Task: estimate the HSE06 hybrid DFT result for Mn6Al2GaSi3 (space group Immm, #71) (remark: doubtful: it relaxed to a cell whose proportions differ from the given one's by over 8%).
Answer: volume 14.8 Å³ per atom

Q: What does r2SCAN meta-GGA give for Nb3NiMo4 (space group P4/mmm, #123)?
A: The volume is 15.8 Å³ per atom.

Task: estimate the PET-OMat-S (machine-learned potential) result for Al4PAs2Sb (space group P-42m, #111) ([110] axis strained uniaxially by -1.2%).
Answer: volume 24.2 Å³ per atom

Task: estimate the DFT-LDA result for Zn2GeO4 (space group I-42d, #122).
Answer: volume 11.4 Å³ per atom
Experimentally, Zn2GeO4 (R-3) has a volume of 13.41 Å³/atom (diffraction).

Q: What does WC give for MgNi3Ag2 (space group P-3m1, #164)?
A: The volume is 13.6 Å³ per atom.

Task: estimate the DFT-LDA result for Co2AgGa2 (space group P-3m1, #164).
Answer: volume 13.7 Å³ per atom

Q: What does r2SCAN meta-GGA give for Al2B3N5 (space group I-4m2, #119) (-2% (100) biaxial strain)?
A: The volume is 7.3 Å³ per atom.

Q: What does r2SCAN50 give for kesterite MgCu2SnSe4?
A: The volume is 24.0 Å³ per atom.

Q: What does vdW-DF2 give for In2AsSb (space group I-42d, #122)?
A: The volume is 36.1 Å³ per atom.

Q: What does HSE06 hybrid DFT give for KRb3Sr4Bi4 (space group I4mm)?
A: The volume is 47.8 Å³ per atom.

Q: What does DFT (PBEsol) give for ZrRu2N3 (space group P4/mmm, #123)?
A: The volume is 10.4 Å³ per atom.

Q: What does r2SCAN+D4+SOC give for Ba3Zn2Sb4 (space group C2/m, #12)?
A: The volume is 33.3 Å³ per atom.

Task: estimate the MS0 result for Al3AsSb2 (space group P3m1, #156).
Answer: volume 27.5 Å³ per atom

Task: estimate the DFT (PBEsol) result for Mg3Cu3S4Te2 (space group P3m1) (at 1 GPa).
Answer: volume 21.5 Å³ per atom

Q: What does DFT (PBEsol) give for LiO (space group P-62m, #189) (at a pressure of 6 GPa)?
A: The volume is 7.6 Å³ per atom.
When LiO (P63/mmc) at ambient pressure is measured, the volume is 8.37 Å³/atom (diffraction).

Task: estimate the MS0 result for CsBrF2 (space group R-3m) (-0.75% biaxial strain in the (0001) plane).
Answer: volume 24.2 Å³ per atom

Task: estimate the optPBE-vdW result for Ag2In2SSe3 (space group C2, #5).
Answer: volume 28.3 Å³ per atom

Q: What does DFT-LDA give for NaLi2YAs2 (space group P-3m1)?
A: The volume is 17.9 Å³ per atom.

Q: What does HSE06 hybrid DFT give for CaPt3ZnAl (space group P2/m)?
A: The volume is 17.7 Å³ per atom.

Task: estimate the DFT-LDA result for Rb2CaCl2I2 (space group I4/mmm) (at 4.5 GPa).
Answer: volume 30.2 Å³ per atom

Task: estimate the r2SCAN meta-GGA result for TlAlNAs (space group R3m).
Answer: volume 19.0 Å³ per atom

Q: What does HSE06 hybrid DFT give for Zr3Zn2In (space group P4/mmm, #123)?
A: The volume is 19.6 Å³ per atom.

Q: What does r2SCAN meta-GGA give for Hf3In (space group Pm-3n, #223) (at a pressure of 6 GPa)?
A: The volume is 20.6 Å³ per atom.

Q: What does PET-OMat-S (machine-learned potential) give for InGa2BSb3P (space group Cm, #8) (-1% (010) biaxial strain)?
A: The volume is 25.8 Å³ per atom.

Q: What does r2SCAN+SOC give for Al2B3P4As (space group R3m, #160)?
A: The volume is 15.5 Å³ per atom.

Q: What does PET-MAD-S 1.6 (machine-learned potential) give for MgZn2O3 (space group Pmn2_1, #31)?
A: The volume is 11.8 Å³ per atom.

Q: What does OFR2 give for NbNi2Zn (space group P4/mmm, #123)?
A: The volume is 12.7 Å³ per atom.

Task: estimate the DFT-LDA result for SnSe2 (space group R3m, #160) (remark: doubtful: it relaxed to a cell whose proportions differ from the given one's by over 8%).
Answer: volume 23.5 Å³ per atom
As measured, SnSe2 (P-3m1) has a volume of 25.73 Å³/atom (diffraction).

Task: estimate the DFT-LDA result for Cd2ScZn (space group F-43m, #216).
Answer: volume 17.7 Å³ per atom

Q: What does HISS+SOC give for TaVB4 (space group P6/mmm) (1 + 1 superlattice)?
A: The volume is 8.2 Å³ per atom.

Q: What does PET-OMat-S (machine-learned potential) give for GeSb2Se2Te2 (space group R-3m)?
A: The volume is 27.5 Å³ per atom.

Q: What does HSE06 hybrid DFT give for ZrNbGa2Sb2 (space group P4mm)?
A: The volume is 20.3 Å³ per atom.